Calculated properties

Ge2ZrTiO8 (P2), +0.75% biaxial strain in the (001) plane | PBE | strain energy per atom: 0.882 meV atom⁻¹ | average in-plane stress (tensile positive): 1.651 GPa
ordered Cd₀.₅Mg₀.₅S₀.₅Te₀.₅ (#160) | HSE06@PBE | theoretical VBM–CBM gap: 1.44 eV
Sn2Pb2Se3Te (P4/mmm) | LDA | lowest zone-center optical phonon frequency (negative if imaginary): -56.53 1/cm
Mo₂WN₃ (#12) | PBE | unit cell dimension a: 12.47 Å | unit-cell parameter b: 2.858 Å | lattice parameter c: 7.574 Å | mass density: 11.41 g/cm3 | nearest-neighbor distance averaged over all atoms: 2.176 Å | lattice parameter β (conventional cell): 115.8 °
hexagonal manganese arsenide | PET-OMat-S (machine-learned potential) | average volume per atom: 15.8 Å3/atom; vs measured: MnAs (Pnma): volume = 16.73 Å³/atom (diffraction)
CoMn₅Sb₉ (#85) | PBE | unit cell dimension a: 8.817 Å | lattice parameter c: 7.989 Å
lead zirconium oxide (PbZrO₃) (#99) | PBE0 | theoretical min. direct gap: 4.400 eV
2H-silicon carbide, -1.5% [0001] uniaxial strain | PBEsol | electron effective mass m*: 0.35 m0; vs measured: unstrained SiC (alpha, wurtzite, P63mc): electron mass = 0.6 m_e (300 K)
Mo3ReTe8 (Pmm2) | TPSS (remark: doubtful: it includes the strain energy of another functional's geometry) | formation enthalpy: -0.16 eV atom⁻¹
MnCo4Ni3 (P-4m2), +2% uniaxial strain along [001] | PBE | magnetic moment per atom: 1.42 Bohr magnetons per atom
rutile SnO2 (P42/mnm), +1.6% biaxial strain in the (001) plane, other dimensions held | revTPSS | electron effective mass m*: 0.16 m0; vs measured: unstrained SnO2 (P42/mnm): electron mass = 0.3 m_e (density-of-states)
NbVSi₄ (#12) | SevenNet-0 (machine-learned potential) | bulk elastic modulus: 176 GPa
Ir₂SrPbO₆ (#187) | r2SCAN | mass density: 9.408 g/cm3 | nearest-neighbor distance averaged over all atoms: 2.179 Å | unit cell dimension a: 5.554 Å | lattice parameter c: 5.122 Å | average Ir-site bond length (6 nearest neighbors): 2.030 Å
L12 SnPd₃ (#221) | r2SCAN | lowest zone-center optical phonon frequency (negative if imaginary): 106.7 1/cm
Hg₃SeTe₂ (#44) | r2SCAN | mass density: 7.725 g/cm3 | nearest-neighbor distance averaged over all atoms: 2.741 Å | unit cell dimension a: 4.570 Å | unit-cell parameter b: 13.70 Å | lattice parameter c: 6.426 Å | average Hg-site bond length (4 nearest neighbors): 2.794 Å
Cu2CdSnO4 (C2/m) | MACE-MPA-0 (machine-learned potential) | formation enthalpy: -1.18 eV atom⁻¹